Calculated properties

Compound, Space group, Case, Theory, Remark, Result, measured
ScAlO3, R-3, -, r²SCAN, -, lowest optical-branch frequency at the BZ center (negative for an imaginary mode) 237.4 cm⁻¹, -
In2SbAs, P-4m2, -, GGA-PBEsol, -, lowest optical-branch frequency at the BZ center (negative for an imaginary mode) 41.23 cm⁻¹, -
CdTe2, Pa-3, -, GGA-PBEsol, -, lowest optical-branch frequency at the BZ center (negative for an imaginary mode) 23.97 cm⁻¹, -
Ti4Pt3CoSi8, Pm, -, PET-OMat-S (machine-learned potential), -, lowest optical-branch frequency at the BZ center (negative for an imaginary mode) 60.29 cm⁻¹, -
olivine-type LiFeAsO4, -, -, PET-OMat-S (machine-learned potential), not the ground state, lowest optical-branch frequency at the BZ center (negative for an imaginary mode) 44.47 cm⁻¹, -
ScGa3Al4N8, Cm, -, MACE-MPA-0 (machine-learned potential), -, lowest optical-branch frequency at the BZ center (negative for an imaginary mode) 104.5 cm⁻¹, -
CuAl3, Pm-3m, -, DFT-LDA, -, lowest optical-branch frequency at the BZ center (negative for an imaginary mode) 109.2 cm⁻¹, -
ordered MgSe0.4Te0.6, R-3m, -, PET-MAD-S 1.6 (machine-learned potential), -, lowest optical-branch frequency at the BZ center (negative for an imaginary mode) 47.22 cm⁻¹, -
Ru2CoNi, P2/m, -, PET-OMat-S (machine-learned potential), -, lowest optical-branch frequency at the BZ center (negative for an imaginary mode) -151.6 cm⁻¹, -
YScInN3, P3m1, "(10-10) biaxial strain, ε = +1.6%", GGA-PBEsol, -, lowest optical-branch frequency at the BZ center (negative for an imaginary mode) 89.54 cm⁻¹; average electronic part of the relative permittivity 9.492; isotropically averaged refractive index n(λ → ∞) 3.081, -
CaCdBr4, P2/m, -, PET-OMat-S+D3(BJ) (machine-learned potential), -, lowest optical-branch frequency at the BZ center (negative for an imaginary mode) 46.48 cm⁻¹, -
LaYO3, P3m1, "uniaxially strained by +3% along [11-20], zero transverse strain", GGA-PBEsol, -, lowest optical-branch frequency at the BZ center (negative for an imaginary mode) 115.0 cm⁻¹; average electronic part of the relative permittivity 4.693; isotropically averaged refractive index n(λ → ∞) 2.166, -
MoSSe, P63mc, uniaxial strain ε = +1.6% along [1-100], PET-OMat-S+D3(BJ) (machine-learned potential), -, lowest optical-branch frequency at the BZ center (negative for an imaginary mode) 26.61 cm⁻¹, -
ZnMg, P4/mmm, -, WC, -, lowest optical-branch frequency at the BZ center (negative for an imaginary mode) 216.2 cm⁻¹, -
hexagonal diamond Si, -, "(0001) biaxial strain, ε = +1.2%", r²SCAN, -, lowest optical-branch frequency at the BZ center (negative for an imaginary mode) 109.6 cm⁻¹, -
BiOBr, Pnma, "ε_biax = +2.25% in the (001) plane, all other strains zero", r²SCAN, -, lowest optical-branch frequency at the BZ center (negative for an imaginary mode) 25.83 cm⁻¹; average electronic part of the relative permittivity 5.531; isotropically averaged refractive index n(λ → ∞) 2.352, "BiOBr (layered BiOBr, P4/nmm): refractive index 2.2 (nanostructure, at 1550 nm, in the basal plane, spectral ellipsometry)"